Calculated properties

crystal  space group  system  observed  method  remark  result
ScIrBi  F-43m  -  -  PBE  -  magnetic moment per atom 0.00 μB per atom
aluminium oxyfluoride  Pmn21  -  -  r2SCAN  -  calculated band gap 5.40 eV
Si, doped with 10^20.02 cm⁻³ B, grown at 775 °C  -  -  -  VASP (PBEsol)  -  log10 of the free hole concentration p in cm⁻³ 20.02; chemical potential excess over saturation 0.184 eV
P in AlN  -  -  -  HSE06 configuration-coordinate curves (equal parabolas), with PBE+U band edges corrected to HSE06  -  energy barrier for hole capture 0.151 eV
Ni2Sb  Pnma  -  -  r2SCAN  -  magnetic moment per atom 0.00 μB per atom
RbBiO2  C2/c  -  -  r2SCAN+rVV10  -  volume 20.5 Å3/atom
sodium hexafluorohafnate  P-1  -  -  r2SCAN  -  E_form -3.65 eV/atom
MoSe2: monolayer MoSe2 with 1 Mo, 1 Ti and 1 H added, structure ae6e63  -  -  -  r2SCAN  -  energy difference ΔE with respect to the starting configuration -2.43 eV
AgW2N3  P63/mmc  -  -  the learned potential PET-MAD, at its own relaxed structure and not DFT's  -  volume after relaxation with a machine learning potential 11.55 Å3/atom; formation energy from a machine learning potential at its own optimized geometries -0.284 eV/atom; MLIP energy above competing phases (MLIP-relaxed structures) 123 meV/atom
Pt3Ag/Ru(0001) under −1.5% strain at 120 °C  -  -  -  Ours   (PBE)  -  lowest energy of exchange with the subsurface layer 1.09 eV; νM–CO (atop) 470 cm-1; C–O stretching mode of atop-bound CO 2046 cm-1
UHfN2  R-3m  -  -  r2SCAN  -  largest atom-resolved magnetic moment 1.63 μ_B; saturation magnetisation μ_0M_s 0.47 T; magnitude of the spin polarization at the Fermi level 8 %; E(lowest non-FM order) − E(FM) 4 meV per magnetic atom
fluorite thorium oxide  -  -  band gap = 6.0 eV (fluorite), density = 9.86 g/cm³ (thorianite, cubic)  HSE06  -  calculated Eg (direct) 6.23 eV; density 10.09 g/cm3; energy relative to the most stable decomposition products -356 meV/atom
Ba2HfSiO6  Fm-3m  -  -  r2SCAN  -  magnetic moment per atom 0.00 μB per atom
Ba3Ta6Si4O26  P-62m  -  volume = 13.98 Å³/atom (diffraction)  r2SCAN  -  volume 14.0 Å3/atom
CaSm2SnC  P4/mmm  (001)-oriented surface  -  RPBE  -  adsorption energy of atomic nitrogen at the GGA-RPBE level -1.27 eV
LuCuGe  Pnma  (101)-oriented surface  -  r2SCAN  -  ΔE_ads of undissociated CH4 at the r²SCAN level -0.24 eV
HfPt2  I4/mmm  -  -  r2SCAN  -  volume 17.1 Å3/atom
BaLuPt2  P21/m  (001)-oriented surface  -  r2SCAN  -  work function Φ 2.28 eV
(B, Ti)-codoped Σ5(310) GB in Cu  -  -  -  Ours   (PBE)  -  GB segregation energy -1.18 eV per solute; embrittlement potency -0.680 eV per solute; GB excess volume 1.12 Å
tetragonal rubidium hexabromotellurate  -  -  Rb2TeBr6 (Fm-3m): optical gap = 2.19 eV (optical)  HSE06  -  calculated band gap 2.54 eV
fourfold vacancy beside Al in HfO2, 3 nm on 1.6 nm of SiO2 with a dipole of +0.4 V  -  -  -  Ours   (r2SCAN, Freysoldt)  -  log10 ΔVT [mV] -0.224; log10 of the gate leakage current density in A/cm² -4.54; log10(RTN/µV) 2.59
AcPt  Cmcm  -  -  PBE  -  density 12.47 g/cm3; energy relative to the most stable decomposition products -99 meV/atom; cohesive energy (E_coh) 5.74 eV/atom; electronic DOS g(EF) 0.62 per eV per atom
Ga-doped Ge (10^19.8 cm⁻³) grown at 575 °C  -  -  -  VASP (PBEsol with hybrid band edges)  in holes, at the solubility limit  log10 of the doping limit in cm⁻³ 20.36
InSe: monolayer InSe with 3 S added and 1 Se removed, structure 3a5b7c  -  -  -  Ours   (PBEsol)  -  energy difference ΔE with respect to the starting configuration 0.00 eV